DFT results

CaGeSi3 [P6_3mc] by r²SCAN → atomic volume 21.6 Å³/atom
BaI8 [Cmme] by GGA-PBE → ΔE_f -0.61 eV atom⁻¹
SrCuTeF [P4/nmm] by r2SCAN+rVV10 → atomic volume 20.3 Å³/atom
Cs2MnPdF6 [Fm-3m] by r2SCAN+rVV10 → mass density 5.62 g/cm^3, decomposition energy (negative if stable) 129 meV per atom, cohesive energy 4.11 eV atom⁻¹
NaCrI3 [Pnma] by r2SCAN+rVV10 → ΔE_f -0.89 eV atom⁻¹
FePtBe2 [I4/mmm] by r²SCAN → atomic volume 10.7 Å³/atom
Cs3As2Cl9 [R3m] by r2SCAN+rVV10 → total magnetic moment per atom 0.00 μ_B/atom
VCuSi2 [P4/nmm] by r²SCAN → shear modulus G 114 GPa, Young's modulus 279 GPa
Ba2La2CoTe2O12 [R-3] by r2SCAN+U → largest site-resolved magnetic moment 2.62 Bohr magnetons, J_s 0.00 T, min(E_non-FM) − E_FM -6 meV per magnetic atom; vs experimental value: ordered moment 0.63 μB (for Co, 1.6 K, powder neutron diffraction), saturation moment per atom 0.1105 μB (powder, in a saturating field, 1.3 K, pulsed-field magnetisation)
NaBF4 [I-4] by GGA-PBE → K_0 3 GPa
Cs2BeSiS4 [F222] by GGA-PBE → atomic volume 30.1 Å³/atom
ZnGa4TcTe8 [P-4] by r2SCAN+rVV10 → total magnetic moment per atom 0.00 μ_B/atom